DFT results

Q: What does AM05 give for SiSn in Imm2?
A: The E<sub>f</sub> is 0.1 eV per atom.

Task: estimate the PET-OMat-S (machine-learned potential) result for Ge5SiN8 in Pm (-3.6% biaxial strain in the (001) plane).
Answer: strain energy per atom 37.28 meV atom⁻¹ and direction-averaged in-plane stress σ<sub>ip</sub> (positive for tension) -13.91 GPa

Q: What does rSCAN give for tetragonal CsO<sub>2</sub>?
A: The density of states N(E) averaged over approximately E<sub>F</sub> ± 0.2 eV is 2.294 states/eV per atom and the ⟨v<sub>F</sub>⟩ is 0.937 10⁵ m/s.

Task: estimate the PET-OMAD-S (machine-learned potential) result for Lu2ScIn9 in P-3m1 (-2.4% biaxial strain in the (11-20) plane).
Answer: strain energy per atom 8.198 meV atom⁻¹ and direction-averaged in-plane stress σ<sub>ip</sub> (positive for tension) -2.459 GPa

Q: What does LDA give for the rubidium sodium sulfide RbNa<sub>5</sub>S<sub>6</sub> in Amm2 (-1.5% (010) biaxial strain)?
A: The directionally averaged hole effective mass (harmonic mean) is 1.348 m0, the strain energy per atom is 2.072 meV atom⁻¹ and the direction-averaged in-plane stress σ<sub>ip</sub> (positive for tension) is -0.833 GPa.

Q: What does LAK give for Ag<sub>5</sub>AuIn<sub>2</sub> intermetallic in C222 (+1.6% [010] uniaxial strain, lateral dimensions fixed)?
A: The theoretical energy gap is 0.0 eV.

Q: What does PBE0 give for the cadmium telluride CdTe (under biaxial strain of -3% in the (001) plane, other dimensions fixed)?
A: The theoretical energy gap is 2.2 eV.
Experimentally, unstrained CdTe (F-43m) has a band gap of 1.5 eV (bulk).

Q: What does PET-OMat-S (machine-learned potential) give for the tantalum arsenide TaAs in I4<sub>1</sub>md (+1.5% (110) biaxial strain)?
A: The average volume per atom is 18 Å3/atom.

Q: What does HSE06 give for ordered BaZr<sub>0.5</sub>Ti<sub>0.5</sub>O<sub>3</sub> in P4/mmm (+2.4% (001) biaxial strain)?
A: The theoretical direct gap E<sub>g</sub>,dir is 3.764 eV.

Task: estimate the PBE result for AlH3 in R-3c.
Answer: c lattice constant 11.83 angstrom, ρ<sub>calc</sub> 1.457 g/cm³, nearest-neighbor distance averaged over all atoms 1.723 angstrom, shortest Al nearest-neighbour distance 1.723 angstrom and maximum first-shell bond length around aluminum 1.723 angstrom
When it is measured, a = 4.449, c = 11.804 Å (powder) and the density is 1.477 g/cm³ (α).

Q: What does MACE-MPA-0 (machine-learned potential) give for Al<sub>3</sub>P<sub>2</sub>Sb in P3m1?
A: The Voigt–Reuss–Hill shear modulus is 34.25 GPa, the E<sub>VRH</sub> is 89.67 GPa, the elastic tensor component C<sub>11</sub> is 129.2 GPa, the elastic tensor component C<sub>12</sub> is 53.88 GPa, the elastic tensor component C<sub>13</sub> is 48.50 GPa and the elastic tensor component C<sub>33</sub> is 143.8 GPa.

Task: estimate the MACE-MPA-0 (machine-learned potential) result for Sc<sub>4</sub>C<sub>3</sub>N in Pm-3m (remark: without LO-TO splitting).
Answer: top zone-centre optical mode 503 cm^-1